Calculated properties

With PBEsol, we obtain for orthorhombic MgGaAlO<sub>4</sub> (space group Imma) (under uniaxial strain of -0.8% in the [100] direction) a harmonic average of the effective mass of holes over crystal directions of 1.642 m₀, an energy relative to the unstrained structure of 0.582 meV atom⁻¹ and a σ<sub>uniaxial</sub> (tensile > 0) of -2.053 GPa.

Calculations on cubic bismuth disulfide (BiS<sub>2</sub>) (space group Pa-3) with r2SCAN+D3(BJ) yield an energy relative to the C2/m phase of 336.1 meV atom⁻¹.

Calculations on trigonal Cs<sub>4</sub>WTeO<sub>6</sub> (space group P3) with B3LYP yield a calculated direct band gap of 3.940 eV.

With PBEsol, we obtain for hexagonal TaNb<sub>3</sub>N<sub>4</sub> (space group P-6m2) (under uniaxial strain of -0.75% in the [0001] direction) a mean transverse strain ε<sub>trans</sub> of 0.136 %.

Calculations on cubic RuTi (space group Pm-3m) (in the RuAl lattice) with PBE (remark: without LO-TO splitting) yield a maximum zone-center phonon frequency (no LO-TO splitting) of 260 1/cm.

Calculations on orthorhombic Al<sub>3</sub>As<sub>2</sub>Sb (space group Imm2) (+2% strain along the [010] axis, no transverse cell relaxation) with PBEsol yield a lowest ω<sub>opt</sub>(Γ) (< 0 if imaginary) of 73.14 1/cm.

With PET-OMAD-S (machine-learned potential), we obtain for rhombohedral Sn<sub>2</sub>Ge<sub>3</sub>Si<sub>3</sub> (space group R3m) (remark: without LO-TO splitting) a maximum zone-center phonon frequency (no LO-TO splitting) of 375 1/cm.

With LDA, we obtain for trigonal VSnS<sub>2</sub>Se<sub>2</sub> (space group P3m1) ((0001) biaxial strain, ε<sub>∥</sub> = +1.6%, ε<sub>⊥</sub> = 0) a density of states within about 0.2 eV of the Fermi energy of 0.465 states/eV per atom, a DOS spin polarization near E<sub>F</sub> of 77.71 %, a maximum atom-resolved spin moment of 1.126 Bohr magnetons, an energy relative to the unstrained structure of 5.335 meV atom⁻¹ and an average in-plane normal stress (+ tensile, − compressive) of 2.356 GPa.

Calculations on trigonal GaAlNP (space group P3m1) (+0.8% isotropic strain within the (0001) plane) with r2SCAN yield a lowest ω<sub>opt</sub>(Γ) (< 0 if imaginary) of 79.71 1/cm.

With PBE+D3(BJ), we obtain for trigonal InGaSSe (space group P3m1) (-3% isotropic strain within the (0001) plane) an electron effective mass of 0.15 m₀.

Calculations on rhombohedral LiHNb<sub>2</sub>O<sub>6</sub> (space group R3) with PBE (remark: doubtful: it includes the strain energy of another functional's geometry) yield a heat of formation of -2.17 eV per atom.

With Stillinger-Weber (force field), we obtain for Zn2SSe (space group P3m1) (+1.2% biaxial strain in the (0001) plane) a volume per atom of 21.7 A^3/atom.

Calculations on trigonal In<sub>2</sub>NAs (space group P3m1) (+0.75% isotropic strain within the (0001) plane) with PBE yield an a of 3.967 Å, a unit-cell parameter c of 19.71 Å, a crystallographic density D<sub>x</sub> of 5.910 g/cm³, a mean nearest-neighbour (NN) spacing of 2.341 Å, a minimum first-shell coordination distance d<sub>min</sub> of In of 2.171 Å and a first-shell In bond distance (max.) of 2.642 Å.

Calculations on orthorhombic TaNbAsP (space group Imm2) (+2.25% shear, axes [001] and [010]) with PBEsol yield an energy relative to the unstrained structure of 2.982 meV atom⁻¹ and a shear stress σ<sub>s</sub> of 2.594 GPa.

With HSE06@PBE, we obtain for a nanosheet of HfZrSe<sub>4</sub> (both in-plane lattice constants changed by +2.4%) a calculated direct band gap of 1.598 eV.

Calculations on tetragonal SnGe (space group I-4m2) with PBE yield a density of states within about 0.2 eV of the Fermi energy of 0.429 states/eV per atom and a mean Fermi speed of 12.34 10⁵ m/s.

With PBE0@PBE, we obtain for Ga2AlSb3 (space group I-4m2) a calculated direct band gap of 1.566 eV.

With PBEsol+D3(BJ), we obtain for rhombohedral Ag<sub>2</sub>ClI (space group R-3m) a harmonic average of the effective mass of holes over crystal directions of 0.433 m₀.

With PBEsol, we obtain for rhombohedral Zr<sub>3</sub>Si<sub>3</sub>N<sub>8</sub> (space group R3) (+2.4% isotropic strain within the (0001) plane) an electron effective mass of 0.90 m₀.

Calculations on tetragonal Li<sub>4</sub>SrSe<sub>2</sub>Br<sub>2</sub> (space group P4/mmm) (under uniaxial strain of -1.5% in the [110] direction) with PBE yield a mean transverse strain ε<sub>trans</sub> of 0.371 %.

Calculations on rhombohedral CdInAlO<sub>4</sub> (space group R3m) (under uniaxial strain of -1% in the [0001] direction) with PET-OMAD-S (machine-learned potential) yield a volume per atom of 12.2 A^3/atom.

Calculations on Sn3SiO8 (space group Immm) with rigid-ion Morse (force field) yield a Voigt–Reuss–Hill shear modulus of 114.5 GPa and a Hill-averaged Young's modulus of 294.0 GPa.

With PET-OMat-S (machine-learned potential), we obtain for orthorhombic ScMnCo (space group Imma) (remark: not the ground state) a bulk elastic modulus of 134 GPa.

Calculations on hexagonal tungsten triselenide (WSe<sub>3</sub>) (space group P6/mmm) with r2SCAN+D3(BJ) yield a density of states within about 0.4 eV of the Fermi energy of 0.669 states/eV per atom and an energy relative to the P-421m phase of 207.2 meV atom⁻¹.

With PBEsol, we obtain for orthorhombic Fe<sub>2</sub>PtPdNi<sub>4</sub> (space group Amm2) (under uniaxial strain of -1% in the [001] direction) an a of 3.626 Å, a unit cell dimension b of 7.247 Å, a unit-cell parameter c of 7.222 Å, a crystallographic density D<sub>x</sub> of 11.34 g/cm³, a mean nearest-neighbour (NN) spacing of 2.475 Å and a minimum first-shell coordination distance d<sub>min</sub> of Fe of 2.453 Å.

Calculations on luzonite-type In<sub>3</sub>GaAs<sub>4</sub> (space group P-43m) (under uniaxial strain of -4.5% in the [110] direction) with LAK yield a calculated direct band gap of 0.649 eV. Experiment gives unstrained In0.75Ga0.25As (alloy, F-43m) a band gap of 0.57 eV (12 K, band-to-band photoluminescence peak).

With r2SCAN+rVV10, we obtain for aluminum nitride (AlN) a volume per atom of 10.4 A^3/atom. When it is measured, the volume is 10.43 Å³/atom (diffraction).

With PBE, we obtain for tetragonal lithium zinc thiophosphate (LiZnPS<sub>4</sub>) (space group I-4) (under an applied pressure of 2 GPa) a volume per atom of 20.7 A^3/atom. Measurements on LiZnPS4 (I-4) at ambient pressure find a volume of 20.96 Å³/atom (diffraction).

Calculations on a sheet of Ga2Se2Te with rSCAN yield a density of states within about 0.2 eV of the Fermi energy of 0.243 states/eV per atom.

Calculations on trigonal WMoS<sub>3</sub>Se (space group P3m1) (-1.5% isotropic strain within the (0001) plane) with GW (G0W0 from PBE) yield a calculated energy band gap of 1.26 eV.

With PBE, we obtain for a nanosheet of Mo<sub>2</sub>SeTe<sub>3</sub> (uniaxial Δa/a<sub>0</sub> = -0.5%, with a the shortest lattice vector) an energy relative to the unstrained structure of 0.287 meV atom⁻¹ and a uniaxial stress as force per unit width (positive for tension) of -0.433 N/m.

With optB88-vdW, we obtain for rhombohedral InAlO<sub>3</sub> (space group R32) (under uniaxial strain of +2.25% in the [0001] direction) a volume per atom of 11.1 A^3/atom.